{"formula": "Ca2NiOsO6", "sg": "P21/c", "xc": "PBE+U", "net spin moment [μB per atom]": 0.00, "expt.": "saturation moment per atom 0.048 μB (powder, 5 K, SQUID hysteresis loop to 5 T)"}
{"formula": "GeCrTe3", "case": "two-dimensional structure, +4% in-plane biaxial strain", "xc": "GGA-PBE", "net spin moment [μB per atom]": 0.60}
{"formula": "trigonal Ge2VSbTe5", "sg": "P3m1", "xc": "r2SCAN+rVV10", "net spin moment [μB per atom]": 0.24}
{"formula": "orthorhombic MnPdPtCo", "sg": "Pmmm", "xc": "GGA-PBEsol", "remark": "not the ground state", "net spin moment [μB per atom]": 1.50}
{"formula": "trigonal V2Ti3S2Se8", "sg": "P3m1", "case": "same cell size and shape as Zr3V2S2Se8", "xc": "r²SCAN", "net spin moment [μB per atom]": 0.14}
{"formula": "CsVAs2Te7", "sg": "C2", "xc": "GGA-PBE", "net spin moment [μB per atom]": 0.17}
{"formula": "orthorhombic CrInAg2F7", "sg": "Imma", "xc": "PBE+U", "net spin moment [μB per atom]": 0.36}
{"formula": "rhombohedral CuPrO2", "sg": "R-3m", "xc": "TPSS", "net spin moment [μB per atom]": 0.50}